Calculated properties

* zinc-blende BP (space group F-43m), +0.5% uniaxial strain along [111]: GFN1-xTB (tight binding) volume per atom 12.0 Å³/atom [measured: unstrained BP (F-43m): volume = 11.68 Å³/atom (diffraction)]
* cubic LiPtAl<sub>2</sub> (space group #225): DFT-LDA volume per atom 13.4 Å³/atom [measured: volume = 13.44 Å³/atom (diffraction)]
* Ti2CuAl (space group P3m1): EAM (force field) volume per atom 16.3 Å³/atom
* rhombohedral CsO<sub>3</sub>Br (space group #160): GGA-PBE volume per atom 22.7 Å³/atom
* diamond (C), under 10 GPa: GGA-PBEsol volume per atom 5.5 Å³/atom [measured: C (Fd-3m) at ambient pressure: volume = 5.67 Å³/atom (313 K, diffraction)]
* RuRhAgTi (space group F-43m): DFT-LDA volume per atom 14.3 Å³/atom
* galena (PbS), under 3 GPa: LAK volume per atom 26.7 Å³/atom [measured: PbS (Fm-3m) at ambient pressure: volume = 25.86 Å³/atom (120 K, diffraction)]
* cubic ZnS, uniaxial strain ∥ [111]: +0.5%: PET-MAD-S 1.6 (machine-learned potential) volume per atom 19.6 Å³/atom [measured: unstrained ZnS (F-43m): volume = 19.78 Å³/atom (diffraction)]